TlScS2 (P63/mmc) | DFT-r2SCAN | volume: 23.2 Å^3/atom
SrV7O12 (C2/m) | r2SCAN+U | volume: 10.4 Å^3/atom
monoclinic Na2Fe(SO4)F3 (P2_1/m) | r2SCAN+U | volume: 12.3 Å^3/atom
triclinic ZnTaO3 (P-1) | DFT-r2SCAN | volume: 13.7 Å^3/atom
monoclinic Li(H2SeO3)(HSeO3) (Pc) | DFT-r2SCAN | volume: 10.8 Å^3/atom; vs experiment: volume = 10.82 Å³/atom (diffraction)
NbBr4 (C2/m) | r2SCAN+rVV10 | volume: 28.7 Å^3/atom; vs experiment: volume = 28.93 Å³/atom (298 K, diffraction)
trigonal CuInP2Se6 (P-31c) | r2SCAN+rVV10 | volume: 23.4 Å^3/atom
rhombohedral MnGe2Te4 (R-3m) | r2SCAN+rVV10 | volume: 27.1 Å^3/atom
monoclinic Ag2HgGeTeS3 (Cm) | r2SCAN+rVV10 | volume: 24.4 Å^3/atom
orthorhombic ScAlSe3 (Ama2) | r2SCAN+rVV10 | volume: 26.4 Å^3/atom
tetragonal Sr8P5F (I-4) | r2SCAN+rVV10 | volume: 27.4 Å^3/atom
SrRh2(P2O7)2 (P-1) | DFT-r2SCAN | volume: 12.0 Å^3/atom
rhombohedral Ca3La4O9 (R3) | DFT-r2SCAN | volume: 17.4 Å^3/atom
cubic ZnSe (Fm-3m) | DFT-r2SCAN | volume: 18.8 Å^3/atom; vs experiment: ZnSe (F-43m): volume = 22.76 Å³/atom (diffraction)
tetragonal NaGdO2 (I4_1/amd) | DFT-r2SCAN | volume: 14.2 Å^3/atom; vs experiment: volume = 14.28 Å³/atom (diffraction)
triclinic Hf2MoO6 (P-1) | r2SCAN+U | volume: 11.2 Å^3/atom
orthorhombic Y2GeTaN5 (Cmc2_1) | DFT-r2SCAN | volume: 12.1 Å^3/atom
erlichmanite (OsS2) | DFT-r2SCAN | volume: 14.9 Å^3/atom; vs experiment: volume = 14.79 Å³/atom (diffraction)
rhombohedral Ca2Zr7O16 (R-3) | DFT-r2SCAN | volume: 12.4 Å^3/atom
orthorhombic RbFe2S3 (Cmcm) | DFT-r2SCAN | volume: 24.2 Å^3/atom; vs experiment: volume = 23.52 Å³/atom (diffraction)
ScZr6N8 (Fm-3m) | DFT-r2SCAN | volume: 12.5 Å^3/atom
hexagonal WO3 (P6_3/mcm) | DFT-r2SCAN | volume: 15.0 Å^3/atom; vs experiment: WO3 (P21/c): volume = 13.22 Å³/atom (diffraction)
rhombohedral Cd4TeS3 (R3m) | r2SCAN+rVV10 | volume: 27.2 Å^3/atom
orthorhombic Y2P4O13 (C222_1) | DFT-r2SCAN | volume: 13.8 Å^3/atom; vs experiment: volume = 13.56 Å³/atom (diffraction)